First-principles data

## TiZrGe2O8 (No. 8), H_i^0, 36 atoms per supercell
HSE results
calculated largest gap near E_F: 3.293 eV
calculated occupied-unoccupied gap: 1.545 eV
net spin magnetic moment per cell: 1 μB
largest atomic spin magnetic moment: 0.701 μB

## Pb8S7Se (No. 65)
mTASK results
calculated largest gap near E_F: 1.384 eV
calculated occupied-unoccupied gap: 1.384 eV

## Fe2P2O7 (No. 14), Vac_O^0 (site 1 of 4), 44 atoms per supercell
HSE results
remark: doubtful
calculated largest gap near E_F: 3.799 eV

## Mg2PbMnO6 (R3), neutral Mg vacancy (site 2 of 2), 40-atom cell
DD-r2SCANH results
calculated largest gap near E_F: 1.548 eV
calculated occupied-unoccupied gap: 0.459 eV
net spin magnetic moment per cell: 10 μB
largest atomic spin magnetic moment: 2.763 μB

## GaInScN3 (No. 5), Vac_Ga^0 (site 1 of 2), 36 atoms per supercell
r²SCAN results
calculated largest gap near E_F: 2.379 eV
calculated occupied-unoccupied gap: 0.000 eV

## 3C-SiC (No. 216), vanadium incorporated on the silicon sublattice, with 6.25% vanadium
TM results
calculated largest gap near E_F: 1.483 eV
calculated occupied-unoccupied gap: 0.000 eV
observed: undoped SiC (β (cubic, diamond-type), F-43m): band gap = 2.2 eV

## MoWS2Se2, Br_Se (next to 2 Mo and 1 W) in a sheet, 1 in every 12 substituted
r²SCAN results
calculated largest gap near E_F: 1.378 eV
calculated occupied-unoccupied gap: 0.000 eV

## RbSbS2 (No. 2)
HSE results
calculated largest gap near E_F: 2.522 eV
calculated occupied-unoccupied gap: 2.522 eV

## SrSb2Se4 (No. 43)
r2SCAN+D3(BJ) results
calculated largest gap near E_F: 1.511 eV
calculated occupied-unoccupied gap: 1.511 eV

## SnVHf2S8 (No. 10)
HSE06+D3(BJ) results
calculated largest gap near E_F: 0.719 eV
calculated occupied-unoccupied gap: 0.719 eV
largest atomic spin magnetic moment: 1.086 μB

## AlIn2N3 (No. 156), Vac_N^0 (site 2 of 6), 36 atoms per supercell
GGA-PBEsol results
calculated largest gap near E_F: 0.718 eV
calculated occupied-unoccupied gap: 0.000 eV

## Sb2AsS2 (No. 12), Pd_S (3-fold site), 1 in every 12 substituted
mTASK results
calculated largest gap near E_F: 0.676 eV
calculated occupied-unoccupied gap: 0.676 eV

## GaMg2PN4 (No. 31)
PBE0 results
calculated largest gap near E_F: 4.800 eV
calculated occupied-unoccupied gap: 4.800 eV

## ZnCdMgSe3 (No. 156), Vac_Zn^0, 54 atoms per supercell
r²SCAN results
remark: doubtful: the moment doesn't fit the electron count, so bands are partly filled on this k-mesh
calculated largest gap near E_F: 1.616 eV
calculated occupied-unoccupied gap: 0.000 eV

## Ga7InSe5S3 (No. 1), Br_S (site 3 of 3), 1 in every 6 substituted
r2SCAN+rVV10 results
calculated largest gap near E_F: 0.440 eV
calculated occupied-unoccupied gap: 0.134 eV

## InAl3P2As2 (Amm2), neutral Al vacancy (site 1 of 2), 32-atom cell
DD-RSH-CAM results
remark: doubtful: the run may have ended in a false, metastable or unconverged electronic or spin state
calculated largest gap near E_F: 0.437 eV
calculated occupied-unoccupied gap: 0.000 eV
net spin magnetic moment per cell: 0.250 μB
largest atomic spin magnetic moment: 0.040 μB

## AlGaSe3 (No. 161), Vac_Ga^0, 30 atoms per supercell
r²SCAN results
calculated largest gap near E_F: 0.642 eV
calculated occupied-unoccupied gap: 0.000 eV

## Ag3PSe4 (Pmn21), Ge substituting for P, 1 in 4
HSE results
calculated largest gap near E_F: 1.384 eV
calculated occupied-unoccupied gap: 0.000 eV

## chalcopyrite ZnSiN2, Cu_Zn, 1 in every 10 substituted
HSE results
remark: doubtful
calculated largest gap near E_F: 2.450 eV

## Pb2AgClBr4 (No. 12), Bi_Pb, 1 in every 6 substituted
HSE results
calculated largest gap near E_F: 1.696 eV
calculated occupied-unoccupied gap: 1.696 eV
net spin magnetic moment per cell: 1 μB
largest atomic spin magnetic moment: 0.468 μB

## Mo2Zn3O9 (No. 11)
HSE results
calculated largest gap near E_F: 4.476 eV
calculated occupied-unoccupied gap: 4.476 eV

## CdSiP2 (I-42d), Na substituting for Cd, 1 in 8
r2SCAN+D3(BJ)-ATM results
calculated largest gap near E_F: 1.468 eV
calculated occupied-unoccupied gap: 0.000 eV
observed: undoped CdSiP2 (I-42d): band gap = 2.2 eV

## InBa3Se4Br (No. 69), Cl_Br, 1 in every 4 substituted
DD-r2SCANH results
calculated largest gap near E_F: 3.875 eV
calculated occupied-unoccupied gap: 3.875 eV

## K3WO3F3 (R3)
DFT-LDA results
calculated largest gap near E_F: 4.520 eV
calculated occupied-unoccupied gap: 4.520 eV
observed: K3WO3F3 (monoclinic, Cm): band gap = 4.3 eV (298 K)

## ZnGaInO4 (No. 160), Ir_Ga, 1 in every 4 substituted
HSE results
remark: doubtful
calculated largest gap near E_F: 1.520 eV
observed: undoped ZnGaInO4 (R-3m): band gap = 3.27 eV (powder, optical gap)

## CdTlNaTe2 (No. 12), Vac_Tl^0, 30 atoms per supercell
HSE results
remark: doubtful: the k-mesh, or the interpolation on it, may be too coarse
calculated largest gap near E_F: 1.667 eV

## Cl6LiNa2Sc (R3), neutral antisite Sc on the Na sublattice (site 2 of 2), periodic cell with 40 atoms
HSE results
calculated largest gap near E_F: 3.525 eV
calculated occupied-unoccupied gap: 0.000 eV
net spin magnetic moment per cell: 2 μB
largest atomic spin magnetic moment: 0.479 μB

## Ta2Sr2O7 (No. 12)
r²SCAN results
calculated largest gap near E_F: 5.083 eV
calculated occupied-unoccupied gap: 5.083 eV
observed: Ta2Sr2O7 (Cmcm): band gap = 4.5 eV

## PtGeS2Se (No. 12), S_Ge^0, 30 atoms per supercell
HSE results
calculated largest gap near E_F: 0.997 eV
calculated occupied-unoccupied gap: 0.997 eV

## AsOF (No. 14), Ge_As, 1 in every 8 substituted
HSE06+D3 results
calculated largest gap near E_F: 2.476 eV
calculated occupied-unoccupied gap: 2.294 eV
net spin magnetic moment per cell: 1 μB
largest atomic spin magnetic moment: 0.391 μB

## MgCdZn2Se4 (P3m1), neutral Cd-on-Mg antisite, 32-atom cell
r²SCAN results
calculated largest gap near E_F: 1.573 eV
calculated occupied-unoccupied gap: 1.573 eV

## Zn3MgS4 (No. 8), Hg_Zn (site 1 of 3), 1 in every 12 substituted
RS-DDH results
calculated largest gap near E_F: 3.500 eV
calculated occupied-unoccupied gap: 3.500 eV
observed: Zn0.75Mg0.25S (alloy, P63mc): band gap = 3.95 eV (film, 300 K, optical transmission)